First-principles data

We ran PET-OMAD-S (machine-learned potential) on α-Ti (space group P63/mmc) and found that its atomic volume is 16.7 Å³ per atom. Experiment gives it a volume of 17.66 Å³/atom (diffraction).
We ran DFT (PBEsol) on 2H-zinc sulfide (at 2.5 GPa) and found that its theoretical E_gap is 2.29 eV. Experiment gives ZnS (2H, P63mc) at ambient pressure a band gap of 3.91 eV (2 K, gap at Gamma).
We ran DFT (PBEsol) on antifluorite sodium selenide (remark: without LO-TO splitting) and found that its maximum zone-center phonon frequency (no LO-TO splitting) is 176 cm-1.
When HfZrCO (space group P4/mmm, No. 123) is calculated with DFT (PBEsol), the mass per unit volume is 10.28 g cm⁻³, the average nearest-neighbour interatomic distance is 2.279 Å, the cell length a is 3.248 Å, the c-axis length is 4.558 Å and the mean distance d_avg of the 6 nearest atoms from the O site is 2.291 Å.
We ran PBE0@PBE on ordered Ge₀.₅Si₀.₅O₂ (space group I4̄, No. 82) and found that its theoretical E_gap is 7.57 eV.
We ran DFT (PBEsol) on B2 PdCu (+2% uniaxial strain along [110], other dimensions held) and found that its average nearest-neighbour interatomic distance is 2.565 Å, its shortest Cu–neighbor distance in the first coordination shell is 2.565 Å and its longest Cu–neighbour distance in the first coordination sphere is 2.600 Å.
When ScP₂ (space group P6/mmm, No. 191) is calculated with revPBE, the average DOS within approximately ±0.2 eV of the Fermi level is 0.476 states/eV per atom and the average electron speed at the Fermi level is 8.134 10⁵ m/s.
When Na₂HCl (space group P4/mmm, No. 123) is calculated with DFT (PBE), the harmonic average of the effective mass of holes over crystal directions is 1.364 m_e.
We ran DFT (PBEsol) on CuAu-ordered GaP₀.₅As₀.₅ and found that its second-order elastic constant C13 is 54.14 GPa, its second-order elastic constant C33 is 121.8 GPa, its second-order elastic constant C44 is 60.45 GPa, its Poisson's ratio (Voigt–Reuss–Hill average) is 0.241, its Vickers hardness H_V from an empirical formula is 7.243 GPa and its polycrystalline longitudinal sound velocity is 5.430 km/s.
When TiRuNiAl (space group P4mm, No. 99) is calculated with DFT (PBEsol), the atomic volume is 13.1 Å³ per atom.
When LuAl₃ (space group Pm3̄m, No. 221) (on the lattice of ScAl3) is calculated with DFT (PBEsol), the average DOS within approximately ±0.2 eV of the Fermi level is 0.298 states/eV per atom, the average electron speed at the Fermi level is 8.022 10⁵ m/s, the direction-averaged Drude plasma frequency is 6.165 eV and the directionally averaged resistivity–mean free path product is 13.02 10⁻¹⁶ Ω m².
We ran MACE-MPA-0 (machine-learned potential) on NbCo₂Ga (space group P4/mmm, No. 123) and found that its formation energy is -0.24 eV atom⁻¹.
When Ni₃SnIn₂ (space group P6̄m2, No. 187) is calculated with r2SCAN meta-GGA, the atomic volume is 17.0 Å³ per atom.
We ran SevenNet-0 (machine-learned potential) on ordered Sc₀.₅In₀.₅N (space group P4/nmm, No. 129) and found that its atomic volume is 12.2 Å³ per atom.
We ran DFT (PBEsol) on ordered Na₁.₇₅Li₀.₂₅O (space group P4̄3m, No. 215) (remark: doubtful) and found that its harmonic average of the effective mass of holes over crystal directions is 1.393 m_e.
When gamma titanium aluminide (-1.5% biaxial strain in the (001) plane) is calculated with r2SCAN meta-GGA (remark: doubtful), the total energy per atom referenced to zero strain is 4.490 meV atom⁻¹.